According to r2SCAN, the (10-1) surface of RhSnBr5 (P21) has an ionization energy of 6.72 eV.
At the r2SCAN level, a Mo3NiPt2(100) slab (Pmmn) (spin-restricted) shows a surface energy of 2.51 J/m².
At the r2SCAN level, C2TaU (R-3m) shows a bulk modulus B of 224 GPa.
According to r2SCAN+rVV10, a BaPb2Se2Te(01-12) slab (P-3m1) has an ionization energy of 4.53 eV.
At the r2SCAN level, WMn4Sn4 (C2/m) (remark: the magnetic order is undecided) shows a maximum magnetic moment on an individual atom of 3.89 Bohr magnetons, a μ_0M_s of 0.04 T, a Fermi-level spin polarization magnitude of 33 % and an energy advantage of parallel spin alignment over the best alternative arrangement of -47 meV per magnetic atom.
At the HSEsol level, Ag2BaSiTe4 (I-42m) shows a calculated VBM–CBM gap of 0.59 eV.
Measurements on MoSe2 (P63/mmc) find a formation enthalpy of -0.8098 eV/atom (298 K, fluorine combustion calorimetry). At the r2SCAN+rVV10 level, 3R-MoSe2 shows a formation energy from the elements of -0.75 eV atom⁻¹.
According to r2SCAN+rVV10, a neutral germanium vacancy defect (v_Ge) in GeMg2Te4 (Pnma) (germanium chemical potential at its upper limit) has a formation energy E_f of 1.87 eV.
When Mg2Cu (Fddd) is measured, the volume is 18.22 Å³/atom (diffraction). According to r2SCAN, Mg2Cu (I4/mcm) has a volume of 17.8 Å³/atom.
At the HSE06 level, GdO4Ta (P2/c) shows a calculated minimum vertical gap between the valence and conduction bands of 6.09 eV, a mass density of 8.79 g cm⁻³ and a formation energy ΔE_cp relative to the most competing phases of -59 meV per atom.
At the HSE06 level, N6TiZn3Zr2 (P31m) shows a volume of 11.7 Å³/atom.
According to HSE06, As4NiPtRb4 (C2/m) has a formation energy from the elements of -0.55 eV atom⁻¹.